When Cd incorporated on the In sublattice (Cd<sub>In</sub>) (site 1 of 2) in monoclinic YScInN<sub>3</sub> (space group C2) (1 out of 6) is calculated with LDA, the calculated maximum gap around the Fermi energy is 1.495 eV and the calculated gap between the highest occupied and lowest unoccupied levels is 0.000 eV.
In experiments on InGaP2 (alloy, F-43m), the band gap is 1.9 eV (295 K). When tetragonal InGaP<sub>2</sub> (space group P-4m2) is calculated with HSE06, the calculated maximum gap around the Fermi energy is 1.811 eV and the calculated gap between the highest occupied and lowest unoccupied levels is 1.811 eV.
When P incorporated on the O sublattice (P<sub>O</sub>) (site 1 of 4) in orthorhombic lead tetraborate (space group Pmn2<sub>1</sub>) (1 out of 28) is calculated with HSE06, the calculated maximum gap around the Fermi energy is 1.702 eV, the calculated gap between the highest occupied and lowest unoccupied levels is 1.702 eV, the total spin magnetic moment of the cell is 1 μ_B and the highest spin moment of any atom is 0.311 μ_B.
We ran r2SCAN-L on Sb incorporated on the Mn sublattice (Sb<sub>Mn</sub>) in monoclinic Y<sub>2</sub>ZnMnO<sub>6</sub> (space group C2/m) (1 out of 4) (remark: doubtful) and found that its calculated maximum gap around the Fermi energy is 1.657 eV.
We ran LDA on Pb incorporated on the Ag sublattice (Pb<sub>Ag</sub>) in monoclinic Cs<sub>3</sub>KAg<sub>2</sub>Sb<sub>2</sub> (space group Pm) (1 out of 8) (remark: doubtful) and found that its calculated maximum gap around the Fermi energy is 0.404 eV.
In experiments on undoped Ga2SeTe2 (defect zincblende, vacancies without long-range order, F-43m), the band gap is 1.27 eV (optical transmission and reflectance). When P incorporated on the Se sublattice (P<sub>Se</sub>) in monoclinic Ga<sub>2</sub>SeTe<sub>2</sub> (space group Cc) (1 out of 6) is calculated with PBEsol+D3 (remark: doubtful), the calculated maximum gap around the Fermi energy is 0.560 eV.
We ran LDA on a neutral Ga-on-P antisite (site 1 of 3) in Ga3Al3P5As (space group P2) (24-atom cell) and found that its calculated maximum gap around the Fermi energy is 0.267 eV and its calculated gap between the highest occupied and lowest unoccupied levels is 0.000 eV.
We ran r2SCAN on vanadium incorporated on the Si sublattice (site 5 of 5) in triclinic CaSi<sub>2</sub>O<sub>5</sub> (space group P-1) (1 out of 8) (remark: doubtful) and found that its calculated maximum gap around the Fermi energy is 2.007 eV.